AuAlS2 in R-3m | PET-OMat-S+D3(BJ) (machine-learned potential) | bulk elastic modulus 88 GPa
CdSiN2 in I-42d, (001) plane strained biaxially by +2.4% | PBEsol | total (electronic + ionic) dielectric constant 12
ScPd5Si in P4/mmm | r2SCAN | ρ 9.287 g/cm³ | mean nearest-neighbour distance 2.538 angstrom | a 3.949 angstrom | unit-cell edge length c 6.939 angstrom | mean radius of the first coordination shell around the palladium site 2.669 angstrom
MgLu2TiO6 in R-3 | PBEsol | ΔH_f -3.2 eV per atom
Nb2RuN in P-6m2 | HSE06 | density of electronic states g(E) within roughly 0.2 eV on either side of the Fermi level 0.799 states/eV per atom | average band velocity magnitude at E_F 3.236 10⁵ m/s
zinc-blende SiGe, (111) plane strained biaxially by +1.5% | r2SCAN | volume per atom 22 Å3/atom
Ti2Pt3Ga in P4/mmm | r2SCAN | ΔH_f -0.8 eV per atom
Ge4S2SeTe in Cm | r2SCAN (remark: doubtful: it relaxed to a cell whose proportions differ from the given one's by over 8%) | ΔH_f -0.1 eV per atom
ScAlO3 in R3c | LDA | ΔH_f -3.7 eV per atom
CaTe in P63/mmc, under 1.5 GPa pressure, NiAs-type starting geometry | PBEsol | lowest optical phonon frequency at Γ (imaginary shown as negative) 89.39 cm-1 | mean clamped-ion dielectric constant 6.970 | orientationally averaged refractive index in the long-wavelength limit 2.640 | linear birefringence (e-ray index minus o-ray index) -0.003
rutile GeO2 in P42/mnm, +4.5% shear strain between [001] and [100] | MACE-MPA-0 (machine-learned potential) | strain-induced change in total energy 8.474 meV atom⁻¹ | shear component of the stress tensor 6.169 GPa
Pb2SeS3 in Pm | PBEsol (remark: doubtful) | total (electronic + ionic) dielectric constant 25
BaSiN2 in I-42d | HISS | volume per atom 14 Å3/atom; vs experiment: BaSiN2 (Cmce): volume = 15.09 Å³/atom (150 K, diffraction)
In2Al3GaAs4Sb2 in Cm | MACE-MPA-0 (machine-learned potential) | volume per atom 27 Å3/atom
Ti3Ir2PtAl3 in P-62m | LDA | lowest optical phonon frequency at Γ (imaginary shown as negative) 93.79 cm-1
AuCu6Ge in P-6m2 | HSE06 | density of electronic states g(E) within roughly 0.2 eV on either side of the Fermi level 0.243 states/eV per atom